How well do first-principles methods describe BaEr2Si3O10 (P21/m)?

Volume: calculated: r2SCAN 13.34 Å³/atom | lab: 13.44 Å³/atom (diffraction)